- La4TeSe3Cl4 in Fmm2: HSE06+D3(BJ) (remark: doubtful: it relaxed to a cell whose proportions differ from the given one's by over 8%) atomic volume 29.8 Å³/atom
- MgHf2C in P63/mmc: SCAN atomic volume 17.9 Å³/atom
- CsBrF6 in R-3m, +1.5% biaxial strain in the (11-20) plane: DFT (r2SCAN) atomic volume 19.2 Å³/atom; vs expt.: unstrained CsBrF6 (R-3): volume 17.48 Å³/atom (diffraction)
- orthorhombic Ir2CoScB2 in Cccm, under biaxial strain of -2% in the (010) plane: DFT (r2SCAN) atomic volume 11.7 Å³/atom
- TiPtSi in P63mc: PET-MAD-S 1.6 (machine-learned potential) atomic volume 15.3 Å³/atom
- NbAg4 in I4/m: DFT (r2SCAN) atomic volume 17.3 Å³/atom
- hexagonal Ba3Na3P2Sb in P-62m: MACE-MPA-0 (machine-learned potential) atomic volume 30.7 Å³/atom
- trigonal Ti3S5Se in P3m1: rVV10 atomic volume 20.1 Å³/atom